First-principles data

| compound | symmetry | case | functional | remark | result | measured |
|---|---|---|---|---|---|---|
| Mo2SSeTe2 | - | selenium-site chlorine in a sheet, 1 of 6 replaced | DFT (PBEsol) | doubtful | substitution energy 0.8 eV | - |
| monoclinic zinc molybdenum oxide | - | zinc-site selenium, 1 of 4 replaced | r2SCAN meta-GGA | doubtful: two programs disagree under PBEsol | largest spin moment on one atom 0.478 μB | - |
| LuFe4Al8 | I4/mmm | neutral carbon interstitial, 26-atom supercell, referenced to the pure elements | DFT (PBEsol) | - | formation energy 1.4 eV | - |
| InGa5TeSe5 | Cm | - | r2SCAN+D3(BJ) | - | formation energy -0.6 eV per atom | - |
| RbKPdBr4 | Pmmm | neutral potassium vacancy, simulation box of 28 atoms | DD-r2SCANH | doubtful: the k-mesh, or the interpolation on it, may be too coarse | theoretical widest gap near the Fermi level 3.203 eV | - |
| T2-Ta5B2Si | - | neutral tantalum vacancy (4-fold site), simulation box of 32 atoms | HISS | - | density of states within about 0.4 eV of the Fermi level 0.210 states/eV per atom | - |
| 16H polytype of cadmium(II) iodide | P63mc | - | rVV10 | - | theoretical smallest direct gap 2.057 eV | CdI2 (4-layer polytype, P-3m1): smallest direct gap = 3.6 eV (film, 150 nm, 295 K, optical absorption) |
| (001) SrPd4Si2 surface | P42/mnm | film thickness 9.4 Å | r2SCAN+SOC | doubtful | density of states within about 0.2 eV of the Fermi level 0.596 states/eV per atom | - |
| MgTi3N | R-3m | titanium-site hafnium, 1 of 21 replaced | r2SCAN meta-GGA | - | lattice constant a 5.940 Å; lattice constant c 7.260 Å; mean distance from the doped site to its 2 nearest neighbours 2.196 Å; change in volume per atom 1.039 % | - |
| (110) Fe5PtPdNi3 surface | P4mm | film thickness 5.5 Å | DFT (PBEsol) | - | density of states within about 0.2 eV of the Fermi level 0.946 states/eV per atom; largest spin moment on one atom 3.191 μB | - |
| (100) trinickel boride surface | Cmcm | film thickness 4.1 Å | DFT (PBEsol) | - | work function 4.9 eV | - |
| Ge2ZrF8 | C2/m | sheet, 3-layer-thick film | vdW-DF3-opt2 | - | electron affinity 2.8 eV | - |
| TiPtAu7 | Imm2 | - | r2SCAN+SOC | doubtful: it includes the strain energy of another functional's geometry | formation energy -0.1 eV per atom | - |
| Co | Fm-3m | In substituting for Co, 1 in 27 | DFT (PBEsol) | - | density of states within about 0.4 eV of the Fermi level 1.070 states/eV per atom; spin polarisation near the Fermi level -60.80 %; net spin moment of the cell 41.22 μB; largest spin moment on one atom 1.711 μB | - |
| GaAlBAs3 | Imm2 | neutral antisite aluminum on the gallium sublattice, simulation box of 54 atoms | B3PW91 | - | theoretical widest gap near the Fermi level 2.062 eV; theoretical gap between filled and empty levels 2.062 eV | - |
| (110) IrRhIn2 surface | Fm-3m | film thickness 4.5 Å | r2SCAN meta-GGA | - | work function 4.7 eV | - |